Simulation summary

formula & space group & measured & method & result \\
\hline
Cr3Si-type AlMo3 & - & a = 4.95 Å (A15) & PBE0 & unit cell dimension a 4.921 Å \\
monoclinic Hg3Tl2Te4 & C2/c, #15 & - & vdW-DF2 & unit cell dimension a 13.839 Å; cell length b 7.693 Å; length of lattice vector c 15.277 Å; β angle 117.98 degrees \\
Na2CdGe2Se6 & Cc & - & PBE & unit cell dimension a 7.786 Å; cell length b 13.438 Å; length of lattice vector c 12.385 Å; β angle 99.04 degrees \\
tetragonal manganese germanium phosphide & I-42d, #122 & - & HSE06 & unit cell dimension a 5.646 Å; length of lattice vector c 10.606 Å \\
monoclinic Li2SO4·H2O & P21, #4 & a = 5.448, b = 4.834, c = 8.141 Å (single crystal, 90 K, single-crystal X-ray diffraction, on the paper's own axes) & r2SCAN+D4 & unit cell dimension a 5.421 Å; cell length b 4.781 Å; length of lattice vector c 8.082 Å; β angle 107.01 degrees \\
rhombohedral rubidium metaborate & R-3c, #167 & a = 13.21, c = 7.78 Å & MS2 & unit cell dimension a 13.139 Å; length of lattice vector c 7.759 Å \\
brucite magnesium dihydroxide & P-3m1, #164 & a = 3.147, c = 4.769 Å (brucite) & r²SCAN & unit cell dimension a 3.149 Å; length of lattice vector c 4.678 Å \\
rock-salt hafnium monocarbide & Fm-3m, #225 & a = 4.65 Å (fcc) & B3LYP & unit cell dimension a 4.679 Å \\
orthorhombic AlLa & Cmcm, #63 & - & HSE06+D3 & unit cell dimension a 9.289 Å; cell length b 7.627 Å; length of lattice vector c 5.622 Å \\
cubic zirconium dodecaboride & Fm-3m, #225 & a = 7.408 Å & optB88-vdW & unit cell dimension a 7.408 Å \\
Pt5Se4 & P21/c & a = 6.584, b = 4.602, c = 11.1 Å (single crystal, X-ray diffraction, on the paper's own axes) & HSE06 & unit cell dimension a 6.598 Å; cell length b 4.623 Å; length of lattice vector c 11.154 Å; β angle 101.85 degrees \\
cubic La3S4 & I-43d, #220 & a = 8.73 Å & LDA & unit cell dimension a 8.548 Å \\